Co6Pd (C2/m), (100) surface, 3.9 Å film | DFT-PBEsol | E<sub>vac</sub> − E<sub>F</sub>: 4.56 eV
eta-AuSn4 (Ccce) | MACE-MPA-0 (machine-learned potential) | atomic volume: 26.2 Å3/atom [experimental value: AuSn4 (Aea2): volume = 24.84 Å³/atom (diffraction)]
Co<sub>3</sub>NiSi<sub>8</sub> (Cmmm), germanium replacing silicon (next to 2 Co and 2 Ni), dopant: Ge, 6.25% | DFT-r2SCAN | DOS within ~0.4 eV of E<sub>F</sub>: 0.252 states/eV per atom
SiC (11-20) (R-3m), 7.7 Å slab | DFT-PBE | E<sub>vac</sub> − E<sub>F</sub>: 4.83 eV [experimental value: SiC (phase not stated): work function = 3.5 eV (effective Richardson value, thermionic emission)]
Ca6SiCO2 (Fm-3m) | DFT-PBEsol (remark: doubtful) | G<sub>H</sub>: 55.44 GPa | VRH-averaged elastic modulus E: 131.3 GPa | polycrystalline Poisson's ratio ν (Hill average): 0.184 | isotropic aggregate V<sub>P</sub>: 7.284 km/s | transverse elastic wave velocity in the polycrystal: 4.530 km/s | Debye temperature Θ<sub>D</sub> from the average sound velocity: 555.0 K
hexagonal diamond Sn | PBE+D3 (remark: doubtful) | DOS within ~0.2 eV of E<sub>F</sub>: 0.052 states/eV per atom
ZrHfS2Se2 (P-3m1), As substituting for S, 1 in 8 | HSEsol (remark: doubtful) | total spin magnetic moment of the cell: 0.500 μ_B | largest on-site spin moment: 0.131 μ_B
Pd<sub>3</sub>In, slab model of the (100) surface, approximately 8 Å in thickness, {110}-oriented in the parent tetragonal frame, magnesium in place of the outermost indium | DFT-PBEsol | E<sub>vac</sub> − E<sub>F</sub>: 4.59 eV
CoAl<sub>4</sub> (10-11) (R-3m), 7.3 Å slab | DFT-PBE | surface energy γ: 1.08 J m⁻²
Al<sub>4</sub>N<sub>3</sub>F<sub>3</sub> (C2) | PET-MAD-S 1.6 (machine-learned potential) | enthalpy of formation: -2.19 eV/atom
B<sub>3</sub>Sb<sub>2</sub>As (100) (Imm2), 5.4 Å slab | DFT-r2SCAN | surface energy γ: 1.33 J m⁻²
YNbO<sub>4</sub> (P2/c), calcium replacing yttrium, 1 in every 4 substituted | DFT-PBEsol | cell length a: 5.087 Å | b: 5.417 Å | cell length c: 5.303 Å | mean distance between the dopant and its 8 nearest neighbours: 2.410 Å | change in cell volume per atom: 0.905 %
Fe<sub>2</sub>AsI (P4mm) | rev-vdW-DF2 | net spin moment: 1.14 μ_B/atom
orthorhombic GeSe | rev-vdW-DF2 | atomic volume: 23.6 Å3/atom [experimental value: volume = 22.57 Å³/atom (diffraction)]
Al2NP (R-3m) | DFT-r2SCAN | DOS within ~0.2 eV of E<sub>F</sub>: 0.176 states/eV per atom | ⟨v<sub>F</sub>⟩: 8.213 10⁵ m/s
In<sub>6</sub>AsP<sub>2</sub>Sb<sub>3</sub> (10-10) (P31m), 6.7 Å slab | DFT-PBE | surface energy γ: 0.35 J m⁻²
WMo<sub>3</sub>S<sub>6</sub>Se<sub>2</sub> (P3m1), arsenic replacing selenium (next to 3 W), 1 in every 6 substituted | GFN1-xTB (tight binding) (remark: doubtful: it relaxed to a cell whose proportions differ from the given one's by over 8%) | computed HOMO-LUMO gap: 0.000 eV
MgO, slab model of the (110) surface, thickness: approx. 10 Å | DFT-r2SCAN | computed E<sub>g</sub>^dir: 2.582 eV
SnGe<sub>5</sub> (010) (Imm2), film thickness: 6.2 Å, termination: H | PBE+D3(BJ) | valence band maximum below the vacuum level: 4.32 eV
Ti<sub>6</sub>NbMoCo<sub>16</sub> (I-42m) | DFT-PBE | DOS within ~0.4 eV of E<sub>F</sub>: 1.473 states/eV per atom | DOS spin polarization near E<sub>F</sub>: -8.43 % | largest on-site spin moment: 0.316 μ_B
Cs<sub>5</sub>Cl<sub>3</sub>Br<sub>2</sub> (Cmmm), neutral vacant bromine site, 30-atom supercell, referenced to the pure elements | DFT-PBE (remark: doubtful: it includes the strain energy of another functional's geometry) | defect formation energy: 4.17 eV
Ga<sub>3</sub>AsSb<sub>2</sub> (100) (Imm2), 8.4 Å slab | RPBE | valence band maximum below the vacuum level: 4.57 eV
ZnTiSb2 (R3m), sheet, 1 layer | optB88-vdW (remark: doubtful) | CBM depth below vacuum: 4.37 eV
CoCuAl<sub>2</sub> (010) (Pmc2<sub>1</sub>), 15.3 Å slab | vdW-DF-C09 | E<sub>vac</sub> − E<sub>F</sub>: 4.35 eV
PdTaNbS<sub>6</sub> (Cm) | PBE+D3(BJ) | average layer-to-layer distance: 5.680 Å
orthorhombic MgSiN<sub>2</sub> (010), 9.7 Å slab | HSE06@PBE | computed E<sub>g</sub>^dir: 4.368 eV [experimental value: MgSiN2 (Pna21): smallest direct gap = 6.35 eV (film, optical transmittance)]
TaNbN (P31m), sulfur replacing nitrogen (site 1 of 2), 1 in every 9 substituted | MACE-MPA-0 (machine-learned potential) | energy of substitution: 2.03 eV
Ti (001) (Fm-3m), 12.2 Å slab | DFT-PBE (remark: doubtful: it includes the strain energy of another functional's geometry) | surface energy γ: 1.61 J m⁻² [experimental value: Ti (phase not stated): mean surface energy = 1.7 J/m² (high temperature, printed temperature unit doubtful)]
SnPtS<sub>2</sub>Se<sub>2</sub> (P3m1), neutral native tin interstitial, 24-atom supercell | PBE+D3(BJ) | largest host-atom relaxation distance: 1.787 Å
TaNbS<sub>2</sub>Se<sub>2</sub>, neutral selenium on the sulfur site in a sheet, 36-atom supercell, referenced to the pure elements | DFT-PBEsol | defect formation energy: 0.40 eV
C15 TaCo2 (Fd-3m), Mn substituting for Co, 1 in 16 | DFT-PBE (remark: doubtful) | total spin magnetic moment of the cell: 6.835 μ_B
NbWMo<sub>2</sub>Se<sub>8</sub> (Pmm2), arsenic replacing selenium (site 1 of 4), 1 in every 16 substituted | rev-vdW-DF2 | DOS within ~0.4 eV of E<sub>F</sub>: 0.356 states/eV per atom